Simulation summary

| Formula | Symmetry | Functional | Remark | net spin moment [μB per atom] | expt. |
|---|---|---|---|---|---|
| BiFeF6 (bismuth iron fluoride) | R-3, rhombohedral | r2SCAN+U | - | 0.0 | - |
| MnCoB2 (manganese cobalt boride) | P21/m, monoclinic | DFT-PBE | - | 0.5 | Co0.5Mn0.5B (alloy, Pnma): saturation moment per atom = 0.4245 μB (VSM) |
| Pr2MgO4 (praseodymium magnesium oxide) | Cmce, orthorhombic | DFT-PBEsol | 4f moments left out | 0.0 | - |
| Lu2Mn3Ni14 | R-3m | DFT-r2SCAN | - | 0.9 | - |
| Cs2Ca(TeO3)2 | R-3m | DFT-r2SCAN | - | 0.0 | - |
| orthorhombic K2Mn2(SO4)3 | - | r2SCAN+U | - | 0.0 | - |
| KCuThS3 | Cmcm | HSEsol | - | 0.0 | - |
| Ta3Mo5B7 (tantalum molybdenum boride) | Pmm2, orthorhombic | DFT-PBE | - | 0.0 | - |
| Lu-Ni-Pb compound Lu3Ni3Pb4 | I-43d, cubic | DFT-r2SCAN | - | 0.0 | - |
| MnCN2 | I-42d | DFT-r2SCAN | - | 0.0 | - |
| Y2NiAl4Si2 (yttrium nickel aluminum silicide) | I4/mmm, tetragonal | DFT-r2SCAN | - | 0.0 | - |
| V3CoB2 (vanadium cobalt boride) | Amm2, orthorhombic | DFT-r2SCAN | - | 0.0 | - |
| BCAO | R-3, rhombohedral | r2SCAN+U | the magnetic order is undecided | 0.5 | - |
| SrAg6O8 | Fm-3m | r2SCANh | - | 0.0 | - |
| EuRhSi (europium rhodium silicide) | I41md, tetragonal | DFT-r2SCAN | - | 0.0 | - |
| Ca3SbCl3 | Pm-3m, cubic | r2SCAN+rVV10 | - | 0.0 | - |
| GdAuAl4Ge2 | R-3m | DFT-r2SCAN | the magnetic order is undecided | 0.9 | - |
| Cs3Li2F5 (cesium lithium fluoride) | I213, cubic | DFT-r2SCAN | - | 0.0 | - |
| BeBC | P-3m1 | DFT-PBE | - | 0.0 | - |
| Na2CoAlO4 (sodium cobalt aluminum oxide) | C2/m, monoclinic | r2SCAN+U | - | 0.0 | - |
| otavite (cadmium carbonate) | R-3c, rhombohedral | r2SCAN+rVV10 | - | 0.0 | - |
| CaPbTeO6 | P42nm | DFT-r2SCAN | - | 0.0 | - |
| Ca2EuCoO5 (calcium europium cobalt oxide) | P4mm, tetragonal | DFT-r2SCAN | - | 0.7 | - |
| NbVOBr5 | P1 | r2SCAN+rVV10 | - | 0.4 | - |